First-principles data

Calculations on Be on the Ru site (Be_Ru) in B20 RuGe (6.25% Be doping) with HSE yield a computed maximum bandgap in the neighbourhood of the Fermi energy of 0.563 eV and a computed E_LUMO − E_HOMO of 0.563 eV. Measurements on undoped RuGe (B20 cubic, P213) find a band gap of 0.15 eV (ceramic, electrical resistivity). With BEEF-vdW, we obtain for Sb substituting for Nb in Ta2NbMoSe8 (P-6m2) (1 in 4) (remark: doubtful: the cells may differ in a second way, such as a distortion that only some of them made, so their differences needn't come from the stated change) a density of electronic states g(E) within roughly 0.4 eV on either side of the Fermi level of 0.485 states/eV per atom. Calculations on BeZnMg6S8 (Amm2) with r²SCAN yield an E_f of -1.49 eV/atom. With MS0, we obtain for the (10-10) face of Pb6Se5Te (P-3m1) (t_film = 3.8 Å) (remark: doubtful: it includes the strain energy of another functional's geometry) a surface energy σ of 0.41 J m⁻². Calculations on a neutral Ge monovacancy (V_Ge) (9-fold site) in BaRh6Ge4 (P-6m2) (33-atom cell, chemical potentials of the pure elements) with r²SCAN yield a formation enthalpy of 4.52 eV. Calculations on AlGa5PAs2Sb3 (Cm) with mBEEF (remark: doubtful: it includes the strain energy of another functional's geometry) yield an E_f of -0.30 eV/atom. Calculations on MgTl2SiTe2Se2 (C2) with r²SCAN yield a cell volume per atom of 30.1 Å³ per atom. Calculations on Sc on the Mg site (Sc_Mg) (4-fold site) in Mg3Nb6O11 (P-3m1) (1-in-6 replacement) with r²SCAN (remark: doubtful) yield a substitution energy of -0.97 eV. With HSE, we obtain for a (10-11)-oriented slab of YSi2 (~8 Å thick, outermost Si replaced by Ge) (remark: doubtful) a density of electronic states g(E) within roughly 0.2 eV on either side of the Fermi level of 0.276 states/eV per atom. Calculations on TaIrCu2Ni2 (Imm2) with DFT-LDA yield a computed band gap of 0.00 eV. With optB88-vdW, we obtain for a neutral Ru-on-Ge antisite defect (Ru_Ge) in NbRuGe (P-6m2) (36-atom cell, chemical potentials of the pure elements) (remark: doubtful: it includes the strain energy of another functional's geometry) a formation enthalpy of 1.43 eV. Calculations on the (1 1 0) face of Hf8C2N3 (C2/m) (t_film = 11.0 Å) with DFT-LDA yield a density of electronic states g(E) within roughly 0.2 eV on either side of the Fermi level of 0.628 states/eV per atom. Calculations on the (11-20) surface of BaZrO3 (R-3c) (8.9 Å film) with HSE yield an E_vac − E_VBM of 6.79 eV. Calculations on Hg on the Zn site (Hg_Zn) in Cd3ZnSe3Te (Pm) (1-in-4 replacement) with MS-PBEl (remark: doubtful: it includes the strain energy of another functional's geometry) yield a substitution energy of 0.73 eV. With r²SCAN, we obtain for O on the N site (O_N) in Zr2N (I41/amd) (1-in-10 replacement) a substitution energy of -1.61 eV. With HSE, we obtain for a neutral Y monovacancy (V_Y) in YAuBi2 (P4/mmm) (32-atom cell, chemical potentials of the pure elements) (remark: doubtful: it includes the strain energy of another functional's geometry) a formation enthalpy of 2.25 eV.